Crystal & Symmetry & Functional & Cell volume per atom [Å³/atom] & observed \\
\hline
vacancy-ordered double perovskite Rb2SnCl6 & - & GGA-PBE & 32 & volume 28.94 Å³/atom (diffraction) \\
monoclinic CdBiS2Br & C2/m & GGA-PBE & 26 & volume 24.94 Å³/atom (293 K, diffraction) \\
orthorhombic Al2InGaSe4 & I222 & PET-OMat-S (machine-learned potential) & 25 & - \\
orthorhombic BaSrZr2O6 & Amm2 & MACE-MPA-0 (machine-learned potential) & 15 & - \\
cubic AlN & F-43m & PET-OMAD-S+D3(BJ) (machine-learned potential) & 10 & AlN (P63mc): volume 10.43 Å³/atom (diffraction) \\
PbSn4Se5 & I4/mmm & r²SCAN & 28 & - \\
InGaPAs & Pmm2 & PET-OMAD-S+D3(BJ) (machine-learned potential) & 23 & - \\
monoclinic Ca2Mn3O8 & C2/m & GGA-PBE & 12 & volume 11.53 Å³/atom (diffraction) \\